| Formula | Space group | Case | lab value | Theory | Remark | Result |
|---|---|---|---|---|---|---|
| K<sub>2</sub>ZrBr<sub>5</sub>Cl | I4mm, No. 107 | - | - | DD-RSH-CAM | - | calculated band gap 5.39 eV |
| Bi<sub>2</sub>S<sub>3</sub> | Pccn, No. 56 | (001) in-plane biaxial strain of +1.6% | unstrained Bi2S3 (Pnma): volume 25.11 Å³/atom (diffraction) | MACE-MPA-0 (machine-learned potential) | - | V/N 30.5 Å3/atom |
| CAuClSe | Cmcm, No. 63 | - | - | DFT-LDA | - | hole effective mass m<sub>h</sub>* harmonically averaged over directions 1.287 mₑ |
| Cr4AgZnS8 | F-43m | - | - | HSE06 hybrid DFT | - | V/N 18.4 Å3/atom |
| HfZrFe<sub>4</sub> | P-3m1, No. 164 | - | - | MACE-MPA-0 (machine-learned potential) | - | softest optical mode frequency at q = 0 (negative if unstable) 77.46 1/cm |
| Co<sub>2</sub>Pt<sub>6</sub>Ni | Fmmm, No. 69 | - | - | EAM (force field) | - | softest optical mode frequency at q = 0 (negative if unstable) 84.84 1/cm |
| famatinite-type In3GaAs4 | I-42m | - | - | DFT (PBEsol) | - | elastic constant C<sub>44</sub> 38.85 GPa; ν<sub>VRH</sub> 0.285; empirically estimated Vickers hardness 4.451 GPa; longitudinal sound velocity v<sub>l</sub> (polycrystalline) 4.206 km s⁻¹; polycrystalline transverse sound velocity 2.307 km s⁻¹; Debye temperature from elastic constants 256.0 K |
| YSc2In2N5 | R3m | +1.5% uniaxial strain along [0001] | - | r2SCAN meta-GGA | - | mean transverse strain ε<sub>trans</sub> -0.283 % |
| Ga<sub>2</sub>Y<sub>3</sub>N<sub>5</sub> | C2/m, No. 12 | - | - | SevenNet-l3i5 (machine-learned potential) | without LO-TO splitting | highest optical phonon frequency at Γ 602 1/cm |
| brannerite-type ZnV<sub>2</sub>O<sub>6</sub> | - | under uniaxial strain of +1% in the [001] direction | unstrained ZnV2O6 (C2): volume 11.07 Å³/atom (diffraction) | DFT (PBEsol) | - | V/N 11.0 Å3/atom |
| SrRuO3 | I4/mcm | - | SrRuO3 (GdFeO3-type orthorhombic perovskite, Pnma): saturation moment per atom 0.32 μB (approximate) | HSE12s | - | magnetic moment per atom 0.40 μ_B/atom |
| ZrTaSn<sub>2</sub>Te<sub>8</sub> | P2/m, No. 10 | - | - | rev-vdW-DF2 | - | enthalpy of formation -0.34 eV/atom |